Calculated properties

hexagonal Ti6Sn2B in P-62m, No. 189; r²SCAN; computed band gap: 0.0 eV
cubic cesium calcium iodide (CsCaI3) in Pm-3m, No. 221; HSE06; computed band gap: 4.8 eV
orthorhombic CrSeI in Pmma, No. 51; r²SCAN; computed band gap: 0.0 eV
monoclinic PbCdI4 in P2/m, No. 10; HSE06; computed band gap: 2.9 eV
MoO3-II in P21/m; HSE06; computed band gap: 3.3 eV [experiment: MoO3 (Pnma): band gap = 2.8 eV (powder, diffuse reflectance)]
orthorhombic bismuth tungstate (Bi2WO6) in Aea2, No. 41; HSE06; computed band gap: 3.3 eV
ThOBr2 in P63/mmc; HSE06; computed band gap: 4.2 eV
triclinic Pb(SCN)Cl in P-1, No. 2, start: r²SCAN; GW (G0W0 from r2SCAN); computed band gap: 4.4 eV
trigonal K2SnAs2S6 in P-3, No. 147; rev-vdW-DF2; computed band gap: 1.1 eV [experiment: band gap = 1.89 eV (powder, diffuse reflectance)]
YBr3(ClO2)2 in C2/m; HSE06; computed band gap: 2.7 eV
Pb2(PF6)F3 in P321; HSE06; computed band gap: 6.8 eV
rhombohedral KZn2(BO3)Cl2 in R32, No. 155; HSE06; computed band gap: 5.6 eV [experiment: optical gap = 6.39 eV (UV absorption)]